Calculated properties

crystal; symmetry; method; estimated Ce³⁺ Stokes shift [eV]; estimated FWHM of each of the two Ce³⁺ emission bands at 300 K [meV]
elpasolite Cs2NaLuF6; -; an estimate of Ce³⁺'s light (PBEsol ΔSCF and a learned potential's force constants); 0.16; 160
NaLuO2; #166; an estimate of Ce³⁺'s light (PBEsol ΔSCF and a learned potential's force constants); 0.15; 167
LaLuO3; R3c; an estimate of Ce³⁺'s light (PBEsol ΔSCF and a learned potential's force constants); 0.70; 334